First-principles data

With r2SCAN meta-GGA, we obtain for tetragonal CdTi (1 0 0) (P4/nmm, tetragonal) (slab thickness = 8.6 Å) (remark: doubtful: it includes the strain energy of another functional's geometry) a surface energy of 1.33 J/m².

With DFT-LDA, we obtain for a (001) thin film of Cu3Ni2 (slab thickness ca. 12 Å, Miller indices {110} referred to the underlying cubic lattice) a work function of 5.07 eV.

With DFT-LDA, we obtain for the Sn_Al defect (next to 12 Al) in tetragonal Al3Cu (P4/mmm, tetragonal) (on 1 of 24 sublattice sites) a density of states within about 0.4 eV of the Fermi level of 0.331 states/eV per atom.

With DFT (PBEsol), we obtain for a sheet of HfSSe (C2/m) (2 layers) an electron affinity of 5.21 eV.

With DFT-LDA, we obtain for an atomically thin sheet of monoclinic ZrSnF6 (P2/c, monoclinic) (2 layers thick) an ionization potential of 6.58 eV.

Calculations on the neutral Ru_Cu defect in tetragonal Al2CuRu (P4/mmm, tetragonal) (32-atom supercell, referenced to the pure elements) with PET-MAD-S 1.6 (machine-learned potential) yield a formation energy of -1.01 eV.

Calculations on monoclinic Ni6Pt (1 0 0) (C2/m, monoclinic) (slab thickness = 10.0 Å) with DFT (PBEsol) yield a work function of 4.79 eV.

With CHGNet 0.3.0+D3(BJ) (machine-learned potential), we obtain for A-type gadolinium oxide a volume of 14.2 Å³ per atom. Measurements on Gd2O3 (Ia-3) find a volume of 15.80 Å³/atom (293 K, diffraction).

With DFT (PBEsol), we obtain for tetragonal HfTi2CN2 (1 1 0) (I4/mmm, tetragonal) (slab thickness = 4.4 Å) a mean distance to the nearest neighbour of 2.080 Å, a distance between the film's outermost nuclei of 2.273 Å and a shortest distance between two atoms of 2.025 Å.

With HSE06 hybrid DFT, we obtain for Sn substituting for In (site 2 of 3) in a sheet of AlIn3Se4 (1 in 9) (remark: doubtful) an electron affinity of 4.24 eV.

With AM05, we obtain for Si5C3Sn2 (Cm) (remark: doubtful: it includes the strain energy of another functional's geometry) a formation energy of 0.28 eV per atom.

With r2SCAN meta-GGA, we obtain for the neutral Ga_In defect in rhombohedral AlGa2InO6 (R3, rhombohedral) (40-atom host supercell) a mean outward shift of the defect site's first shell of neighbours of -0.112 Å and a largest shift of a host atom of 0.155 Å.